Relaxed structures from a DFT study of Br on N's site in BN (F-43m)

They can include metastable forms and reference structures, such as a clean host or a free molecule. Learned potentials proposed many of the starting structures, and made any amorphous part.

A periodic cell (B64BrN63, charge +1, net moment 1 μB), relaxed in HSE06:
128
Lattice="-7.2194 0 7.2194 0 7.2194 7.2194 -7.2194 7.2194 0" pbc="T T T"
B -1.829 3.634 1.812
B -3.581 5.386 1.812
B -0.165 1.984 1.984
B -5.23 7.048 1.985
N -2.713 2.708 2.708
N -4.507 4.502 2.708
N -6.3 6.282 2.741
N -8.152 8.134 2.741
B -1.829 1.81 3.635
B -3.608 3.608 3.61
B -0.004 3.636 3.637
B -5.405 5.386 3.636
B -7.216 7.218 3.633
B -3.58 7.211 3.637
B -5.411 9.023 3.635
N -4.506 2.709 4.502
N -6.315 4.51 4.509
N -2.707 4.508 4.509
N -8.119 6.315 4.512
N -4.509 6.311 4.515
N -9.925 8.119 4.509
N -6.314 8.12 4.514
N -8.124 9.926 4.514
B -3.581 1.811 5.388
B -5.404 3.634 5.388
B -7.216 5.415 5.416
B -3.614 5.411 5.414
B -0.018 5.393 5.395
B -9.02 7.219 5.416
B -5.41 7.215 5.421
B -1.822 7.198 5.395
B -7.219 9.025 5.421
B -3.609 9.019 5.414
B -9.023 10.821 5.414
B -5.416 10.826 5.414
N -6.301 2.743 6.282
N -8.119 4.512 6.315
N -4.508 4.515 6.31
N -9.922 6.315 6.315
N -6.315 6.315 6.315
N -2.734 6.306 6.308
N -11.691 8.134 6.281
N -8.119 8.119 6.315
N -4.512 8.12 6.314
N -9.919 9.926 6.31
N -6.314 9.922 6.314
N -8.128 11.7 6.308
B -0.348 6.868 6.872
B -5.226 1.989 7.048
B -7.216 3.633 7.219
B -3.58 3.635 7.215
B -9.02 5.415 7.22
B -5.409 5.419 7.216
B -1.823 5.392 7.201
B -10.802 7.218 7.219
B -7.216 7.219 7.22
B -3.618 7.211 7.213
B -9.015 9.025 7.216
B -5.414 9.021 7.219
B -1.823 9.02 7.213
B -7.223 10.816 7.213
B -3.611 10.823 7.217
B -5.414 12.611 7.213
N -8.152 2.742 8.132
N -9.925 4.51 8.119
N -6.315 4.515 8.12
N -11.692 6.282 8.132
N -8.119 6.315 8.119
N -4.512 6.315 8.12
Br -13.559 8.09 8.088
N -9.919 8.12 8.12
N -6.315 8.119 8.119
N -2.708 8.117 8.117
N -8.12 9.922 8.12
N -4.511 9.923 8.119
N -11.69 9.963 8.112
N -9.93 11.724 8.118
N -6.317 11.726 8.117
N -8.168 13.485 8.129
B -5.411 3.633 9.025
B -7.22 5.419 9.027
B -3.61 5.412 9.021
B -9.015 7.215 9.027
B -5.413 7.217 9.023
B -1.824 7.211 9.023
B -10.801 9.024 9.026
B -7.217 9.021 9.023
B -3.613 9.022 9.024
B -9.022 10.825 9.021
B -5.413 10.821 9.024
B -7.224 12.61 9.023
N -8.125 4.515 9.926
N -9.92 6.31 9.926
N -6.314 6.315 9.922
N -8.12 8.12 9.922
N -4.511 8.119 9.923
N -9.922 9.924 9.925
N -6.316 9.923 9.923
N -11.73 11.731 9.925
N -8.121 11.725 9.925
N -9.928 13.533 9.926
N -11.691 8.111 9.962
N -13.543 9.962 9.961
B -9.023 5.412 10.824
B -5.415 5.413 10.827
B -7.223 7.211 10.818
B -3.611 7.216 10.825
B -9.022 9.019 10.827
B -5.412 9.023 10.823
B -10.827 10.827 10.829
B -7.219 10.823 10.825
B -9.023 12.631 10.827
N -8.127 6.308 11.7
N -9.929 8.118 11.724
N -6.317 8.118 11.726
N -11.729 9.925 11.731
N -8.12 9.925 11.726
N -13.535 11.725 11.724
N -9.924 11.729 11.729
N -11.728 13.534 11.726
B -5.413 7.213 12.613
B -7.222 9.021 12.613
B -9.023 10.826 12.632
B -10.828 12.631 12.632
N -8.165 8.129 13.487
N -9.928 9.926 13.533
N -11.728 11.726 13.533
N -13.525 13.489 13.488

A periodic cell (B64BrN63), relaxed in HSE06 with forces of up to 0.10 eV/Å left:
128
Lattice="-7.2194 0 7.2194 0 7.2194 7.2194 -7.2194 7.2194 0" pbc="T T T"
B -1.828 3.632 1.812
B -3.585 5.389 1.812
B -0.155 1.978 1.978
B -5.237 7.061 1.98
N -2.715 2.706 2.706
N -4.511 4.502 2.706
N -6.3 6.284 2.743
N -8.152 8.137 2.742
B -1.827 1.809 3.633
B -3.61 3.607 3.609
B -5.408 5.39 3.633
B -7.216 7.22 3.631
B -3.576 7.217 3.643
B -5.41 9.026 3.634
B -7.22 10.861 3.643
N -4.51 2.707 4.5
N -6.317 4.51 4.509
N -2.712 4.505 4.506
N -8.121 6.316 4.512
N -4.515 6.31 4.511
N -9.926 8.119 4.509
N -6.316 8.12 4.515
N -8.126 9.922 4.511
B -3.585 1.811 5.391
B -5.406 3.632 5.391
B -7.217 5.414 5.416
B -3.627 5.41 5.414
B -9.022 7.219 5.416
B -5.41 7.216 5.419
B -7.221 9.027 5.419
B -3.603 9.012 5.409
B -9.026 10.81 5.414
B -5.425 10.834 5.409
B -0.085 5.453 5.456
B -1.766 7.136 5.453
N -6.298 2.746 6.283
N -8.12 4.513 6.315
N -4.515 4.511 6.311
N -9.924 6.316 6.315
N -6.318 6.315 6.315
N -2.775 6.298 6.303
N -11.69 8.139 6.283
N -8.121 8.119 6.315
N -4.516 8.121 6.313
N -9.925 9.921 6.311
N -6.315 9.921 6.313
N -8.139 11.661 6.304
B -0.429 6.787 6.788
B -5.233 1.984 7.061
B -1.77 5.446 7.144
B -7.216 3.63 7.221
B -9.022 5.414 7.221
B -5.409 5.417 7.218
B -10.806 7.22 7.221
B -7.218 7.219 7.221
B -3.625 7.204 7.208
B -9.019 9.027 7.218
B -5.416 9.021 7.215
B -1.817 9.019 7.209
B -7.232 10.812 7.208
B -3.613 10.823 7.214
B -10.797 10.859 7.221
B -5.416 12.62 7.21
N -8.152 2.744 8.136
N -9.926 4.509 8.118
N -6.316 4.515 8.121
N -11.691 6.284 8.137
N -8.121 6.315 8.119
N -4.516 6.313 8.122
Br -13.575 8.077 8.071
N -9.921 8.121 8.121
N -6.317 8.119 8.119
N -2.708 8.114 8.115
N -8.123 9.92 8.122
N -4.513 9.923 8.117
N -11.693 9.963 8.116
N -9.933 11.724 8.118
N -6.321 11.728 8.115
N -8.161 13.494 8.154
B -5.41 3.632 9.029
B -7.221 5.417 9.029
B -9.019 7.216 9.029
B -5.415 7.213 9.023
B -1.818 7.206 9.022
B -10.804 9.027 9.029
B -7.223 9.021 9.023
B -3.613 9.019 9.02
B -9.031 10.832 9.015
B -5.418 10.823 9.02
B -10.824 12.625 9.016
B -7.23 12.618 9.022
N -8.126 4.511 9.922
N -9.925 6.31 9.922
N -6.315 6.314 9.92
N -8.123 8.122 9.921
N -4.513 8.118 9.923
N -9.923 9.925 9.927
N -6.319 9.923 9.923
N -11.73 11.732 9.927
N -8.122 11.726 9.928
N -9.93 13.533 9.927
N -11.694 8.113 9.962
N -13.543 9.961 9.961
B -9.025 5.411 10.813
B -7.231 7.206 10.813
B -3.613 7.212 10.825
B -9.03 9.013 10.836
B -5.416 9.02 10.824
B -10.829 10.826 10.829
B -7.224 10.823 10.825
B -12.643 12.626 10.836
B -9.026 12.63 10.825
N -8.135 6.303 11.66
N -9.93 8.117 11.726
N -6.32 8.116 11.727
N -11.73 9.925 11.733
N -8.122 9.928 11.727
N -13.538 11.727 11.726
N -9.925 11.73 11.73
N -11.728 13.534 11.727
B -5.414 7.21 12.621
B -7.227 9.021 12.621
B -9.026 10.824 12.632
B -10.832 12.63 12.632
N -8.155 8.156 13.496
N -9.929 9.927 13.533
N -11.728 11.726 13.534
N -13.498 13.502 13.498

A periodic cell (B64BrN63, charge -1, net moment 1 μB), relaxed in HSE06 with forces of up to 0.19 eV/Å left:
128
Lattice="-7.2194 0 7.2194 0 7.2194 7.2194 -7.2194 7.2194 0" pbc="T T T"
B -3.614 1.805 1.809
B -5.418 3.609 1.816
B -1.829 3.627 1.811
B -3.596 5.39 1.815
B -0.149 1.95 1.965
B -5.276 7.067 1.977
N -2.711 2.712 2.705
N -4.513 4.506 2.71
N -6.308 6.287 2.744
N -8.161 8.138 2.747
B -5.409 1.816 3.608
B -1.83 1.806 3.637
B -7.21 3.637 3.63
B -3.616 3.608 3.604
B -0.003 3.636 3.637
B -9.025 5.416 3.608
B -1.807 5.414 3.607
B -10.827 7.221 3.61
B -7.223 7.215 3.628
B -3.591 7.212 3.643
B -5.417 9.021 3.629
B -5.445 5.367 3.66
N -4.466 2.682 4.456
N -2.707 4.512 4.509
N -6.379 4.557 4.466
N -8.135 6.328 4.512
N -4.516 6.312 4.518
N -9.911 8.113 4.506
N -6.318 8.121 4.518
N -8.12 9.929 4.514
B -5.407 0.002 5.406
B -3.587 1.813 5.399
B -9.024 3.611 5.413
B -10.83 5.416 5.414
B -7.207 5.394 5.388
B -3.62 5.422 5.418
B -0.021 5.41 5.411
B -9.023 7.218 5.411
B -5.414 7.208 5.421
B -1.821 7.202 5.409
B -7.222 9.024 5.421
B -3.612 9.02 5.416
B -9.015 10.823 5.418
B -5.419 10.831 5.415
B -5.123 3.35 5.676
N -6.407 2.722 6.304
N -8.135 4.518 6.316
N -4.466 4.565 6.342
N -9.925 6.315 6.318
N -6.317 6.314 6.314
N -2.734 6.317 6.31
N -11.68 8.099 6.271
N -8.117 8.117 6.318
N -4.516 8.123 6.318
N -9.878 9.929 6.312
N -6.316 9.925 6.317
N -8.122 11.706 6.311
B -5.029 2.213 6.816
B -0.33 6.894 6.896
B -7.231 3.618 7.207
B -9.024 5.414 7.214
B -5.405 5.418 7.209
B -1.816 5.404 7.206
B -10.82 7.222 7.218
B -7.215 7.213 7.217
B -3.618 7.213 7.217
B -9.011 9.03 7.217
B -5.415 9.023 7.223
B -1.823 9.022 7.219
B -7.225 10.823 7.221
B -3.614 10.826 7.221
B -10.801 10.852 7.217
B -5.417 12.621 7.221
N -8.164 2.739 8.144
N -9.931 4.511 8.123
N -6.317 4.511 8.116
N -11.702 6.283 8.143
N -8.123 6.315 8.12
N -4.514 6.319 8.126
Br -13.521 8.127 8.077
N -9.925 8.123 8.123
N -6.317 8.121 8.122
N -2.714 8.12 8.121
N -8.117 9.925 8.127
N -4.515 9.926 8.122
N -11.679 9.976 8.144
N -9.912 11.735 8.127
N -6.32 11.731 8.123
N -8.171 13.492 8.134
B -5.407 3.62 9.02
B -7.219 5.414 9.023
B -9.023 7.218 9.028
B -5.412 7.218 9.026
B -1.818 7.215 9.027
B -10.822 9.03 9.027
B -7.217 9.03 9.032
B -9.025 10.838 9.025
B -10.823 12.631 9.021
B -7.23 12.625 9.034
N -8.127 4.516 9.926
N -9.925 6.311 9.928
N -6.316 6.317 9.923
N -8.123 8.124 9.925
N -4.513 8.119 9.923
N -9.927 9.927 9.928
N -6.318 9.929 9.927
N -11.733 11.736 9.928
N -8.136 11.731 9.918
N -9.933 13.538 9.927
N -11.696 8.104 9.973
N -13.553 9.964 9.968
B -5.415 5.415 10.828
B -7.223 7.22 10.826
B -9.028 9.029 10.831
B -10.83 10.831 10.828
N -8.129 6.313 11.701
N -9.934 8.119 11.729
N -6.32 8.127 11.733
N -11.735 9.926 11.734
N -8.138 9.93 11.723
N -13.538 11.731 11.729
N -9.932 11.732 11.731
N -11.73 13.533 11.725
B -7.239 9.04 12.629
N -8.183 8.129 13.49
N -9.936 9.927 13.537
N -11.732 11.728 13.537
N -13.523 13.49 13.492

A periodic cell (B64BrN63, charge -2), relaxed in HSE06 with forces of up to 0.19 eV/Å left:
128
Lattice="-7.2194 0 7.2194 0 7.2194 7.2194 -7.2194 7.2194 0" pbc="T T T"
B -3.613 1.804 1.809
B -5.418 3.609 1.81
B -1.821 3.63 1.816
B -3.593 5.39 1.816
B -0.137 1.952 1.964
B -5.276 7.069 1.963
N -2.708 2.711 2.707
N -4.514 4.504 2.709
N -6.307 6.29 2.737
N -8.156 8.14 2.746
B -5.409 1.811 3.609
B -7.21 3.64 3.627
B -3.614 3.609 3.605
B -10.822 7.216 3.612
B -7.223 7.217 3.626
B -3.596 7.211 3.635
B -9.039 9.027 3.638
B -5.411 9.024 3.625
B -5.451 5.37 3.654
N -4.467 2.681 4.457
N -2.706 4.51 4.511
N -6.386 4.563 4.455
N -8.134 6.328 4.512
N -4.519 6.31 4.515
N -9.906 8.115 4.506
N -6.316 8.12 4.515
N -8.114 9.929 4.515
B -7.205 5.391 5.382
B -3.624 5.42 5.418
B -12.613 7.206 5.41
B -9.021 7.22 5.407
B -5.415 7.209 5.418
B -1.839 7.218 5.394
B -10.806 9.036 5.406
B -7.218 9.03 5.418
B -3.614 9.023 5.409
B -9.007 10.819 5.419
B -5.108 3.329 5.691
B -0.304 5.69 5.693
N -6.404 2.725 6.297
N -8.132 4.516 6.313
N -4.468 4.554 6.343
N -9.918 6.313 6.316
N -6.316 6.312 6.312
N -2.754 6.319 6.311
N -11.664 8.096 6.27
N -8.113 8.115 6.316
N -4.519 8.125 6.316
N -9.877 9.924 6.315
N -6.316 9.927 6.312
N -8.162 11.682 6.342
B -5.027 2.196 6.819
B -0.384 6.82 6.821
B -7.227 3.617 7.207
B -9.02 5.412 7.214
B -5.406 5.413 7.211
B -1.828 5.395 7.219
B -10.814 7.217 7.217
B -7.213 7.213 7.216
B -3.625 7.212 7.215
B -9.006 9.027 7.216
B -5.419 9.027 7.216
B -1.818 9.021 7.217
B -7.226 10.825 7.21
B -3.612 10.828 7.214
B -10.793 10.853 7.227
N -8.163 2.742 8.144
N -9.925 4.51 8.123
N -6.312 4.507 8.115
N -11.688 6.279 8.144
N -8.118 6.313 8.119
N -4.517 6.318 8.127
Br -13.535 8.122 8.074
N -9.919 8.12 8.121
N -6.316 8.12 8.121
N -2.714 8.12 8.121
N -8.115 9.921 8.127
N -4.514 9.926 8.119
N -11.673 9.968 8.14
N -9.925 11.73 8.138
N -6.319 11.732 8.115
N -8.175 13.492 8.143
B -7.214 5.412 9.03
B -9.019 7.217 9.026
B -5.414 7.212 9.03
B -1.814 7.215 9.025
B -10.818 9.026 9.024
B -7.217 9.028 9.03
B -12.62 10.833 9.023
B -9.024 10.836 9.024
B -10.825 12.626 9.024
B -7.23 12.627 9.023
N -8.118 4.517 9.929
N -9.924 6.31 9.925
N -6.315 6.312 9.926
N -8.121 8.124 9.923
N -4.511 8.116 9.923
N -9.921 9.923 9.925
N -6.317 9.928 9.926
N -11.715 11.732 9.914
N -8.136 11.729 9.914
N -9.931 13.538 9.925
N -11.696 8.101 9.964
N -13.545 9.951 9.957
B -9.019 5.413 10.826
B -7.223 7.21 10.83
B -9.028 9.027 10.829
B -10.828 10.826 10.824
B -12.642 12.602 10.847
B -9.024 12.636 10.824
B -14.402 10.871 10.873
N -8.168 6.343 11.679
N -9.948 8.127 11.723
N -6.316 8.12 11.735
N -11.718 9.913 11.731
N -8.135 9.929 11.719
N -13.467 11.678 11.675
N -9.926 11.73 11.726
N -11.716 13.531 11.72
B -7.237 9.033 12.628
B -12.647 10.849 12.602
B -9.023 10.828 12.63
B -10.829 12.632 12.63
N -8.188 8.14 13.488
N -9.933 9.927 13.536
N -11.719 11.724 13.533
N -13.447 13.515 13.518
B -12.624 12.623 14.427

A periodic cell (B64BrN63, charge +2), relaxed in DD-RSH-CAM:
128
Lattice="-7.2194 0 7.2194 0 7.2194 7.2194 -7.2194 7.2194 0" pbc="T T T"
B -1.836 3.641 1.817
B -3.576 5.38 1.817
B -0.196 2.002 2.001
B -5.216 7.02 2.001
N -2.715 2.711 2.711
N -4.506 4.502 2.711
N -6.302 6.279 2.741
N -8.158 8.135 2.741
B -1.836 1.813 3.643
B -3.607 3.609 3.612
B -0.01 3.64 3.643
B -9.024 5.412 3.611
B -5.403 5.381 3.642
B -1.805 5.412 3.612
B -7.218 7.219 3.643
B -3.577 7.208 3.642
B -5.415 9.021 3.643
N -4.506 2.711 4.503
N -6.315 4.511 4.51
N -2.706 4.511 4.511
N -8.12 6.316 4.512
N -4.506 6.31 4.519
N -9.926 8.122 4.51
N -6.316 8.12 4.518
N -8.126 9.93 4.519
B -3.577 1.813 5.383
B -9.024 3.609 5.414
B -5.404 3.64 5.383
B -1.805 3.61 5.414
B -10.827 5.412 5.414
B -7.216 5.417 5.418
B -3.607 5.412 5.414
B -0.009 5.381 5.383
B -9.02 7.22 5.418
B -5.411 7.215 5.425
B -1.836 7.208 5.383
B -7.222 9.026 5.425
B -3.613 9.021 5.418
B -5.416 10.824 5.418
N -6.303 2.741 6.279
N -8.12 4.513 6.315
N -4.506 4.519 6.311
N -9.924 6.316 6.316
N -6.316 6.316 6.316
N -2.714 6.311 6.311
N -11.695 8.134 6.279
N -8.12 8.12 6.316
N -4.512 8.12 6.316
N -9.918 9.93 6.311
N -6.316 9.924 6.316
N -8.126 11.722 6.311
B -5.22 1.998 7.024
B -0.193 7.023 7.024
B -7.218 3.641 7.22
B -3.577 3.64 7.211
B -9.02 5.417 7.222
B -5.411 5.423 7.217
B -1.836 5.381 7.211
B -10.796 7.218 7.22
B -7.216 7.22 7.222
B -3.619 7.215 7.217
B -9.013 9.026 7.217
B -5.416 9.02 7.222
B -1.837 9.023 7.22
B -7.221 10.817 7.216
B -3.613 10.824 7.222
B -5.414 12.599 7.22
N -8.157 2.742 8.133
N -9.926 4.511 8.121
N -6.317 4.518 8.12
N -11.695 6.279 8.133
N -8.12 6.316 8.12
N -4.512 6.316 8.119
Br -13.537 8.119 8.124
N -9.918 8.12 8.12
N -6.316 8.12 8.12
N -2.713 8.121 8.12
N -8.12 9.924 8.12
N -4.512 9.924 8.12
N -11.695 9.961 8.106
N -9.926 11.73 8.119
N -6.316 11.723 8.12
N -8.157 13.499 8.105
B -5.415 3.641 9.023
B -7.222 5.423 9.027
B -3.613 5.417 9.022
B -9.013 7.215 9.028
B -5.416 7.22 9.022
B -1.837 7.219 9.023
B -10.796 9.021 9.023
B -7.216 9.02 9.022
B -3.619 9.026 9.027
B -9.02 10.824 9.022
B -5.41 10.817 9.027
B -7.217 12.6 9.023
N -8.126 4.519 9.93
N -9.917 6.31 9.93
N -6.316 6.316 9.924
N -8.12 8.12 9.924
N -4.512 8.121 9.924
N -9.924 9.924 9.924
N -6.316 9.925 9.924
N -11.731 11.732 9.924
N -8.12 11.728 9.924
N -9.928 13.535 9.924
N -11.694 8.106 9.961
N -13.549 9.962 9.961
B -5.415 5.417 10.825
B -7.221 7.215 10.82
B -3.613 7.22 10.825
B -9.02 9.02 10.825
B -5.411 9.026 10.82
B -10.828 10.828 10.83
B -7.216 10.824 10.826
N -8.126 6.31 11.722
N -9.926 8.119 11.73
N -6.316 8.12 11.723
N -11.731 9.924 11.731
N -8.121 9.925 11.727
N -13.536 11.73 11.729
N -9.926 11.73 11.729
N -11.731 13.535 11.728
B -5.414 7.218 12.602
B -7.218 9.022 12.601
N -8.156 8.107 13.499
N -9.928 9.925 13.535
N -11.731 11.728 13.535
N -13.548 13.499 13.499

A periodic cell (B64BrN63, charge +1, net moment 1 μB), relaxed in DD-RSH-CAM:
128
Lattice="-7.2194 0 7.2194 0 7.2194 7.2194 -7.2194 7.2194 0" pbc="T T T"
B -1.83 3.635 1.812
B -3.581 5.385 1.812
B -0.167 1.986 1.985
B -5.228 7.046 1.987
N -2.713 2.709 2.708
N -4.506 4.502 2.708
N -6.299 6.281 2.741
N -8.153 8.135 2.741
B -1.829 1.81 3.636
B -3.607 3.608 3.61
B -0.004 3.636 3.638
B -5.405 5.385 3.636
B -7.216 7.218 3.634
B -3.579 7.211 3.638
B -5.411 9.023 3.635
N -4.506 2.709 4.502
N -6.315 4.51 4.509
N -2.706 4.508 4.509
N -8.119 6.315 4.512
N -4.508 6.31 4.515
N -9.925 8.12 4.509
N -6.315 8.12 4.515
N -8.124 9.926 4.514
B -3.58 1.81 5.387
B -5.404 3.635 5.388
B -7.216 5.415 5.416
B -3.614 5.412 5.414
B -0.018 5.393 5.395
B -9.02 7.219 5.416
B -5.41 7.215 5.421
B -1.823 7.198 5.395
B -7.22 9.025 5.421
B -3.609 9.018 5.414
B -9.023 10.821 5.415
B -5.416 10.825 5.414
N -6.3 2.743 6.281
N -8.119 4.512 6.315
N -4.508 4.515 6.31
N -9.922 6.315 6.315
N -6.315 6.315 6.315
N -2.734 6.306 6.308
N -11.691 8.135 6.281
N -8.119 8.119 6.315
N -4.512 8.12 6.314
N -9.919 9.926 6.31
N -6.314 9.922 6.314
N -8.128 11.7 6.308
B -0.346 6.869 6.873
B -5.225 1.991 7.046
B -7.216 3.633 7.22
B -3.58 3.636 7.215
B -9.02 5.415 7.221
B -5.409 5.419 7.216
B -1.823 5.392 7.201
B -10.801 7.219 7.22
B -7.216 7.219 7.22
B -3.618 7.21 7.213
B -9.015 9.025 7.216
B -5.414 9.02 7.219
B -1.824 9.02 7.213
B -7.224 10.816 7.213
B -3.611 10.823 7.217
B -5.414 12.61 7.213
N -8.153 2.742 8.133
N -9.925 4.509 8.119
N -6.315 4.516 8.12
N -11.692 6.282 8.133
N -8.119 6.315 8.119
N -4.513 6.315 8.12
Br -13.557 8.092 8.089
N -9.919 8.12 8.12
N -6.315 8.119 8.119
N -2.708 8.117 8.117
N -8.12 9.922 8.12
N -4.511 9.923 8.119
N -11.69 9.964 8.111
N -9.93 11.724 8.117
N -6.317 11.726 8.117
N -8.168 13.485 8.127
B -5.411 3.634 9.025
B -7.22 5.419 9.027
B -3.61 5.412 9.021
B -9.015 7.215 9.027
B -5.413 7.217 9.023
B -1.824 7.211 9.022
B -10.8 9.023 9.025
B -7.217 9.021 9.023
B -3.613 9.022 9.024
B -9.023 10.825 9.02
B -5.412 10.821 9.024
B -7.224 12.61 9.022
N -8.125 4.515 9.926
N -9.919 6.31 9.926
N -6.314 6.315 9.922
N -8.12 8.12 9.922
N -4.511 8.119 9.923
N -9.922 9.924 9.924
N -6.316 9.923 9.923
N -11.73 11.731 9.924
N -8.121 11.725 9.925
N -9.928 13.533 9.925
N -11.691 8.109 9.962
N -13.544 9.963 9.962
B -9.023 5.412 10.824
B -5.416 5.413 10.827
B -7.224 7.211 10.818
B -3.611 7.216 10.825
B -9.022 9.018 10.827
B -5.412 9.023 10.823
B -10.827 10.827 10.829
B -7.219 10.823 10.825
B -9.023 12.631 10.827
N -8.127 6.308 11.7
N -9.929 8.117 11.724
N -6.317 8.118 11.726
N -11.73 9.924 11.731
N -8.12 9.925 11.726
N -13.536 11.725 11.724
N -9.924 11.729 11.729
N -11.729 13.534 11.726
B -5.413 7.213 12.613
B -7.222 9.021 12.612
B -9.023 10.826 12.632
B -10.828 12.631 12.632
N -8.165 8.128 13.487
N -9.928 9.925 13.533
N -11.728 11.726 13.533
N -13.526 13.489 13.487

A periodic cell (B64BrN63), relaxed in DD-RSH-CAM with forces of up to 0.10 eV/Å left:
128
Lattice="-7.2194 0 7.2194 0 7.2194 7.2194 -7.2194 7.2194 0" pbc="T T T"
B -1.828 3.632 1.812
B -3.585 5.389 1.812
B -0.157 1.98 1.979
B -5.236 7.059 1.981
N -2.715 2.707 2.706
N -4.51 4.502 2.707
N -6.299 6.284 2.743
N -8.152 8.138 2.743
B -1.827 1.809 3.633
B -3.61 3.607 3.609
B -5.408 5.389 3.633
B -7.216 7.22 3.632
B -3.576 7.217 3.644
B -5.41 9.026 3.634
B -7.219 10.861 3.644
N -4.509 2.707 4.5
N -6.317 4.51 4.509
N -2.712 4.505 4.506
N -8.121 6.316 4.512
N -4.515 6.31 4.511
N -9.926 8.12 4.509
N -6.316 8.12 4.515
N -8.126 9.922 4.511
B -3.584 1.811 5.391
B -5.406 3.632 5.391
B -7.217 5.414 5.416
B -3.626 5.411 5.415
B -9.022 7.219 5.416
B -5.41 7.216 5.419
B -7.221 9.027 5.419
B -3.603 9.011 5.408
B -9.025 10.81 5.415
B -5.425 10.834 5.409
B -0.085 5.453 5.455
B -1.766 7.136 5.452
N -6.298 2.746 6.283
N -8.121 4.512 6.315
N -4.515 4.512 6.31
N -9.924 6.315 6.315
N -6.318 6.315 6.315
N -2.774 6.298 6.303
N -11.69 8.14 6.283
N -8.121 8.119 6.315
N -4.516 8.121 6.313
N -9.924 9.922 6.31
N -6.316 9.921 6.313
N -8.139 11.662 6.304
B -0.426 6.79 6.791
B -5.232 1.986 7.059
B -1.77 5.446 7.145
B -7.216 3.631 7.221
B -9.022 5.414 7.221
B -5.409 5.417 7.218
B -10.805 7.22 7.221
B -7.218 7.219 7.221
B -3.625 7.204 7.207
B -9.019 9.027 7.218
B -5.416 9.021 7.215
B -1.817 9.019 7.209
B -7.233 10.812 7.208
B -3.613 10.823 7.214
B -10.797 10.859 7.221
B -5.417 12.62 7.209
N -8.153 2.744 8.137
N -9.927 4.509 8.119
N -6.316 4.516 8.121
N -11.691 6.283 8.137
N -8.121 6.315 8.119
N -4.516 6.314 8.122
Br -13.574 8.079 8.073
N -9.921 8.12 8.121
N -6.318 8.119 8.119
N -2.708 8.114 8.114
N -8.123 9.92 8.122
N -4.513 9.923 8.117
N -11.693 9.963 8.114
N -9.933 11.724 8.118
N -6.322 11.728 8.114
N -8.161 13.493 8.153
B -5.41 3.632 9.029
B -7.221 5.418 9.029
B -9.019 7.216 9.029
B -5.415 7.213 9.023
B -1.819 7.206 9.021
B -10.804 9.026 9.029
B -7.224 9.021 9.023
B -3.613 9.019 9.02
B -9.031 10.832 9.015
B -5.418 10.823 9.021
B -10.824 12.625 9.015
B -7.23 12.617 9.021
N -8.127 4.511 9.923
N -9.925 6.31 9.922
N -6.315 6.314 9.92
N -8.123 8.122 9.92
N -4.513 8.118 9.922
N -9.924 9.925 9.926
N -6.319 9.923 9.923
N -11.731 11.732 9.926
N -8.123 11.726 9.927
N -9.93 13.533 9.927
N -11.694 8.112 9.962
N -13.544 9.962 9.961
B -9.024 5.412 10.814
B -7.231 7.205 10.813
B -3.613 7.212 10.825
B -9.03 9.012 10.835
B -5.416 9.02 10.824
B -10.83 10.826 10.829
B -7.224 10.823 10.825
B -12.643 12.626 10.836
B -9.026 12.63 10.825
N -8.135 6.303 11.661
N -9.93 8.117 11.725
N -6.32 8.116 11.727
N -11.731 9.925 11.733
N -8.122 9.928 11.726
N -13.539 11.727 11.726
N -9.926 11.73 11.73
N -11.728 13.534 11.726
B -5.414 7.209 12.621
B -7.228 9.021 12.621
B -9.026 10.824 12.632
B -10.832 12.63 12.632
N -8.156 8.155 13.496
N -9.93 9.927 13.533
N -11.728 11.726 13.534
N -13.499 13.501 13.498
